Calculated properties

We ran PBEsol on In$_2$NP (space group R3m) and found that its average volume per atom is 20 Å³ per atom. When K2TaSbO6 (space group Fm-3m) is calculated with PBE, the G$_{Hill}$ is 113.6 GPa, the Young's modulus (Voigt–Reuss–Hill average) is 273.7 GPa, the elastic stiffness constant C$_{11}$ is 344.1 GPa, the elastic stiffness constant C$_{12}$ is 59.60 GPa and the elastic stiffness constant C$_{44}$ is 97.70 GPa. We ran PBE on B2 RuTi and found that its bulk modulus K is 217 GPa. We ran B3LYP on marcasite-type RuSb$_2$ (space group Pnnm) (biaxially strained by +2% in the (001) plane) and found that its theoretical energy gap is 1.1 eV. Experiment gives unstrained RuSb2 (marcasite, Pnnm) a band gap of 0.29 eV (single crystal, electrical resistivity).